First-principles data

| Formula | Symmetry | Case | Functional | Remark | Result | measured |
|---|---|---|---|---|---|---|
| hexagonal WS2 | P63/mmc | +1.6% biaxial strain in the (0001) plane, other dimensions held | PBE | - | calculated minimum direct energy gap 1.651 eV | WS2 (P63/mmc): smallest direct gap 1.97 eV (roughly, as the A exciton's energy, at an unstated temperature, by spectroscopic ellipsometry, on exfoliated multilayer flakes) |
| tetragonal BiTiLa2O6 | P4/mmm | - | r2SCAN | - | average DOS within approximately ±0.2 eV of the Fermi level 0.461 states/eV per atom | - |
| orthorhombic CSi7 | Pmm2 | - | PET-OMAD-S (machine-learned potential) | without LO-TO splitting | highest-frequency Γ mode without LO–TO splitting 692 cm⁻¹ | - |
| trigonal ordered Ge0.625Si0.375 | P3m1 | - | Tersoff (force field) | - | min. optical phonon freq. at Γ (imag. as negative) 78.84 cm⁻¹ | - |
| trigonal Ti2Zr3HfN6 | P-3m1 | - | SevenNet-l3i5 (machine-learned potential) | - | G_Hill 124.8 GPa; E_Hill 321.6 GPa; c11 412.6 GPa; c12 173.8 GPa; c13 183.8 GPa; c33 372.6 GPa | - |
| cubic NiTi2 | Fd-3m | +1.2% uniaxial strain along [001] | PET-MAD-S 1.6 (machine-learned potential) | - | strain energy E_s 0.483 meV per atom; longitudinal stress in uniaxial tension (+) or compression (−) 0.904 GPa | - |
| tetragonal HfCaO2S | P4/mmm | at 3 GPa | AM05 | - | calculated minimum direct energy gap 2.670 eV | - |
| cubic PtZrGe | F-43m | at 4 GPa | PBEsol | - | static relative permittivity 20.2 | - |
| tetragonal NiHfSi2 | P4/mmm | - | PBEsol | - | volume 14.0 Å³ per atom | - |
| TiSi3O8 | P-4m2 | at 6 GPa | PBE | - | volume 18.1 Å³ per atom | - |
| tetragonal TaSbO5 | I4mm | - | PBEsol | - | formation enthalpy -1.79 eV atom⁻¹ | - |
| zincblende BAs | - | - | PET-OMAD-S (machine-learned potential) | - | G_Hill 107.7 GPa; E_Hill 254.7 GPa; c11 243.3 GPa; c12 78.90 GPa; c44 129.1 GPa; Poisson's ratio from the Hill-averaged bulk and shear moduli 0.182 | shear modulus 128 GPa (cubic), Young's modulus 388 GPa (cubic, single crystal), C11 291 GPa (single crystal, 295 K, picosecond interferometry), C12 76 GPa (single crystal, 295 K, picosecond interferometry), C44 149 GPa (cubic, single crystal, 298 K), Poisson's ratio 0.22 (cubic) |
| cubic Sn2CaLi | F-43m | - | RPBE | - | min. optical phonon freq. at Γ (imag. as negative) 72.63 cm⁻¹ | - |
| tetragonal ordered Sc0.6In0.4N | I4/mmm | +1.5% biaxial strain in the (110) plane | PBE | - | calculated E_gap 0.33 eV | - |
| SnGeSi10 | Cm | -2% biaxial strain in the (100) plane | PBEsol | doubtful: the gap is so narrow that the bands may be inverted | conduction-band effective mass 0.30 m₀ | - |
| orthorhombic Co5RhW2 | Amm2 | +2% biaxial strain in the (100) plane | PBEsol | - | volume 12.0 Å³ per atom | - |
| Sc2YAl2N5 | C2/m | - | PET-MAD-S 1.6+D3(BJ) (machine-learned potential) | - | compression modulus 199 GPa | - |
| Pb2TiSiO6 | P4/mmm | - | PBE | - | calculated minimum direct energy gap 1.480 eV | - |
| Sb2SSeI2 | Pmn21 | +2.4% uniaxial strain along [010], other dimensions held | MACE-MPA-0+D3(BJ) (machine-learned potential) | - | strain energy E_s 1.644 meV per atom; longitudinal stress in uniaxial tension (+) or compression (−) 0.677 GPa | - |
| wurtzite CdS | - | +2% biaxial strain in the (0001) plane | LDA | - | volume 24.1 Å³ per atom | unstrained CdS (P63mc): volume 25.12 Å³/atom (diffraction) |
| tetragonal NbBa2AlO6 | P4/mmm | - | PBEsol | - | compression modulus 169 GPa | - |
| LaH2 | P42/mnm | - | PET-OMat-S (machine-learned potential) | - | energy relative to the fluorite phase 244.4 meV per atom | - |
| tetragonal ordered BaZr0.5Ti0.5O3 | P4/mmm | -1.2% biaxial strain in the (001) plane | MACE-MPA-0 (machine-learned potential) | - | strain energy E_s 4.169 meV per atom; mean in-plane normal stress in the tension-positive convention -4.019 GPa | - |
| orthorhombic InTl2Br3 | Cmmm | - | LDA | doubtful: it includes the strain energy of another functional's geometry | formation enthalpy -0.89 eV atom⁻¹ | - |